Calculated properties

crystal; space group; case; functional; remark; calculated bandgap energy [eV]; lab value
HfPbO₄; Pmmm; -; mBEEF; -; 0.63; -
ordered Cs₀.₅Rb₀.₅CaSb; P4mm; lattice fixed to that of CsRbCa₂Bi₂; HISS+SOC; -; 2.08; -
Na2CN2; C2/m; -; HSE06; -; 4.51; -
BaCaAg2Sn2; Imm2; -2.25% biaxial strain in the (100) plane, other dimensions held; HSE06; -; 0.00; -
Sc2HfMn; P4/mmm; -; WC; -; 0.00; -
ZrMo3Se2Te6; P3m1; -; TPSS; -; 0.00; -
Cs₄AuCuAs₂; C2/m; under uniaxial strain of -0.75% in the [100] direction; HSE06; -; 1.61; -
ordered Cs₁.₅Li₁.₅Sb; R3̄m; -; r2SCAN+D3(BJ)-ATM; -; 1.63; -
Na₂AcYTe₃S; Pm; -; HSE06; -; 2.16; -
Ga₂TaAsO₈; Cmmm; -; LDA; -; 0.96; -
NiWO₄; P2/c; +1% biaxial strain parallel to (001); HSE06; not the ground state; 3.69; unstrained NiWO4 (monoclinic wolframite, P2/c): band gap 3.0 eV (powder, 300 K, optical absorption)
ordered Mg₀.₄Cd₀.₂Zn₀.₄S; I4̄m2; +3% biaxial strain parallel to (001); DD-RSH-CAM; -; 3.97; -
GaAlB2N4; Amm2; -0.8% biaxial strain in the (001) plane; DD-PBE0; -; 4.65; -
In₄Ga₃N₂As₅; R3m; -; r2SCAN; -; 0.00; -
Ca₂PbBr₆; C2/m; -; DD-r2SCANH; -; 5.48; -
ZrReSe3Te; P3m1; at 4 GPa; MS-B86bl; -; 0.00; -
TiHf3S5Se3; P3m1; -; PBEsol+DMFT; -; 0.22; -
Co₂AlNi₂; C2/m; -; PBEsol+DMFT; -; 0.00; -
Ti2ZnGe; P4/mmm; -; HSE06; -; 0.00; -
Cs2CaCl4; I4/mmm; -; r2SCAN; -; 5.80; -
Hg3SSe2; Cc; -; M06-SX; -; 0.23; -
NiAs-type MgSe; -; (0001)-plane biaxial strain: +1.5%, cell clamped out of plane; HSE12; -; 3.57; unstrained MgSe (zincblende, F-43m): band gap 4.0 eV
Ga₂AlP₃; I4̄m2; P = 3 GPa; M08-HX; -; 3.98; -
B2 CoAl; -; +2% biaxial strain parallel to (111); HSE06; -; 0.00; unstrained CoAl (Pm-3m): band gap 0 eV (metallic, no gap)